Measurements on FeAu (P4/mmm) find an ordered moment of 2.5 μB (film, for Fe). With LDA, we obtain for L10 FeAu an electronic density of states near the Fermi level (within about 0.2 eV) of 1.012 states/eV per atom, a spin polarisation near the Fermi level of -74.11 % and a largest local magnetic moment (spin contribution) of 2.901 Bohr magnetons. Calculations on orthorhombic Co$_{7}$Fe in Imm2 with GGA-PBEsol (remark: doubtful: the average over energy may be far from the value at the Fermi level itself, and can even change the other way) yield an electronic density of states near the Fermi level (within about 0.2 eV) of 0.939 states/eV per atom. Calculations on Pb2SiC in R3m (at 0.5 GPa) with GGA-PBEsol yield an electronic density of states near the Fermi level (within about 0.2 eV) of 0.304 states/eV per atom. With rSCAN, we obtain for rhombohedral PtAg in R-3m an electronic density of states near the Fermi level (within about 0.2 eV) of 0.619 states/eV per atom and a ⟨v$_{F}$⟩ of 5.840 10⁵ m/s. With GGA-PBEsol, we obtain for hexagonal Hf$_{4}$AuHgC$_{2}$ in P-6m2 an electronic density of states near the Fermi level (within about 0.2 eV) of 0.516 states/eV per atom. With LDA+SOC, we obtain for trigonal RhAgNiAl$_{5}$ in P3m1 an electronic density of states near the Fermi level (within about 0.2 eV) of 0.244 states/eV per atom. With r²SCAN, we obtain for monoclinic La$_{4}$GeAsTe$_{2}$ in P2/m ((010)-plane biaxial strain: +0.5%) an electronic density of states near the Fermi level (within about 0.2 eV) of 0.330 states/eV per atom, a total energy per atom referenced to zero strain of 0.589 meV/atom and a mean in-plane normal stress in the tension-positive convention of 0.563 GPa. With r2SCAN+rVV10, we obtain for Mo (+2.4% strain applied along the [001] axis) an electronic density of states near the Fermi level (within about 0.2 eV) of 0.574 states/eV per atom, a ⟨v$_{F}$⟩ of 8.261 10⁵ m/s and a uniaxial stress (tension positive) of 9.709 GPa. Calculations on orthorhombic MgLa$_{3}$N in Pmmm with HSE yield an electronic density of states near the Fermi level (within about 0.2 eV) of 0.800 states/eV per atom. In the lab, MnSn2 (tetragonal, I4/mcm) shows an ordered moment of 2.33 μB (for Mn, 4.2 K). Calculations on MnSn2 in I4/mmm with WC (remark: not the ground state) yield an electronic density of states near the Fermi level (within about 0.2 eV) of 0.791 states/eV per atom, a ⟨v$_{F}$⟩ of 5.205 10⁵ m/s, a spin polarisation near the Fermi level of -33.48 % and a largest local magnetic moment (spin contribution) of 3.255 Bohr magnetons. With GGA-PBEsol, we obtain for trigonal HfMoSi$_{2}$C$_{4}$ in P3m1 (using the TiMoSi$_{2}$C$_{4}$ cell parameters) an electronic density of states near the Fermi level (within about 0.2 eV) of 0.303 states/eV per atom. Calculations on hexagonal UFeAl in P-62m with mBEEF (remark: doubtful) yield an electronic density of states near the Fermi level (within about 0.2 eV) of 1.575 states/eV per atom, a spin polarisation near the Fermi level of 55.40 % and a largest local magnetic moment (spin contribution) of 2.004 Bohr magnetons.